DFT results

## Sn3SSe5 (P3m1)
rVV10 results
remark: without LO-TO splitting
highest Γ-point phonon frequency: 281 1/cm

## LuOs2Al2B (P4/mmm)
TM results
DOS within ~0.2 eV of EF: 0.348 states/eV per atom

## B2 Cs6 O5 S1 (Pm)
HSE results
remark: doubtful: it includes the strain energy of another functional's geometry
ΔEf: -1.79 eV atom⁻¹

## Ba2 O8 Sn3 (C2/m), +1.5% biaxial strain in the (001) plane, other dimensions held
r²SCAN results
E_strain: 4.869 meV atom⁻¹
⟨σ∥⟩ (tension positive): 3.101 GPa

## Pt3 Sn2 Sr1 (P6/mmm)
rSCAN results
calculated Eg: 0.00 eV

## Ag1 Br1 I3 Na3 (Pm-3m)
vdW-DF-cx results
bulk modulus: 23 GPa

## Ge2 Pb1 Si4 Sn5 (P1)
MACE-MPA-0 (machine-learned potential) results
ΔEf: 0.15 eV atom⁻¹

## 1T-PdTe2
r²SCAN results
volume per atom: 25.0 Å^3/atom
experiment: volume = 23.90 Å³/atom (113 K, diffraction)

## Mg1 Na1 O2 Rb1 (C2/c), at 10 GPa
GGA-PBEsol results
remark: without LO-TO splitting
highest Γ-point phonon frequency: 664 1/cm

## TaNi2Al (Fm-3m), -0.5% biaxial strain in the (001) plane
EAM (force field) results
lowest zone-center optical phonon frequency (negative if imaginary): 180.7 1/cm

## Bi2 K4 Zn1 (R-3m)
PET-OMAD-S (machine-learned potential) results
volume per atom: 43.4 Å^3/atom
experiment: Bi2 K4 Zn1 (C2221): volume = 40.82 Å³/atom (293 K, diffraction)

## Sr2MgCu (P4mm)
HSE results
remark: without LO-TO splitting
highest Γ-point phonon frequency: 208 1/cm

## TiRu2MoN4 (P3m1)
LDA results
DOS within ~0.2 eV of EF: 0.731 states/eV per atom

## Cs2 H5 K1 O1 Zr1 (I4mm), +1% uniaxial strain along [100]
r²SCAN results
remark: without LO-TO splitting
highest Γ-point phonon frequency: 1452 1/cm

## Ag2 Al1 (I4/mmm)
r²SCAN results
remark: doubtful
mean Fermi speed: 12.35 10⁵ m/s

## S3 Se1 V1 Zr1 (P3m1), on the lattice of ZrSnS3Se
r2SCAN+rVV10 results
magnetic moment per atom: 0.17 Bohr magnetons per atom